{"formula": "NaCl-type SnSb", "xc": "r²SCAN+rVV10", "remark": "without LO-TO splitting", "highest-frequency Γ mode without LO–TO splitting [cm-1]": 78}
{"formula": "double perovskite MoMgSr2O6", "sg": "I4/m, #87", "case": "+2.4% uniaxial strain along [100]", "xc": "PBE", "calculated minimum direct band gap [eV]": 2.289, "measured": "unstrained MoMgSr2O6 (I4/m): band gap = 2.7 eV (powder, diffuse reflectance)"}
{"formula": "CaCdMg2S4", "sg": "Cm, #8", "xc": "PET-MAD-S 1.6 (machine-learned potential)", "bulk elastic modulus [GPa]": 53}
{"formula": "Hf2S3Se", "sg": "P3m1, #156", "xc": "HSEsol", "calculated band gap Eg [eV]": 1.14}